compound & observed & method & V/N [Å³/atom] \\
\hline
WC-type ruthenium monoboride & - & r²SCAN & 10.1 \\
double perovskite Ba2MnMoO6 & volume 13.69 Å³/atom (diffraction) & r²SCAN & 13.7 \\